Simulation summary

Crystal & Space group & System & Theory & Remark & Result & measured \\
\hline
Zr2TaNb2N5 & R3m & -2.25% biaxial strain in the (0001) plane & r2SCAN & - & density of electronic states g(E) within roughly 0.2 eV on either side of the Fermi level 0.402 states/eV per atom & - \\
Ge2N2O & Cmc21 & - & HSE06@PBE & - & computed energy band gap 4.09 eV & - \\
trigonal hafnium titanium aluminum nitride (HfTi₃AlN₃) & P3̄m1, #164 & +1% [0001] uniaxial strain, lateral dimensions fixed & LDA & - & energy difference ΔE with respect to the unstrained lattice 1.127 meV per atom; uniaxial stress (tension positive) 3.833 GPa & - \\
hexagonal Cs₃ClBr₂ & P6̄m2, #187 & - & PBEsol+D3(BJ) & - & single-crystal elastic constant C33 28.95 GPa; single-crystal elastic constant C44 11.39 GPa; isotropic Poisson ratio (VRH) 0.342; longitudinal wave velocity of the polycrystalline aggregate 2.397 km/s; polycrystalline shear wave velocity 1.173 km/s; Debye temperature from elastic constants 112.9 K & - \\
In4AsP3 & P-43m & - & PBE+D3(BJ) & - & heat of formation -0.21 eV atom⁻¹ & - \\
CaB3C3 & R3m & - & PBE & - & density of electronic states g(E) within roughly 0.2 eV on either side of the Fermi level 0.350 states/eV per atom & - \\
rhombohedral InGaZnO₄ (indium gallium zinc oxide) & R3m, #160 & -0.8% (0001) biaxial strain & r2SCAN+rVV10 & doubtful & directional harmonic mean hole mass ⟨1/mh*⟩⁻¹ 1.182 m0 & - \\
TaB & Fm-3m & - & PBE & - & average volume per atom 12.2 Å³/atom & TaB (Cmcm): volume = 11.21 Å³/atom (diffraction) \\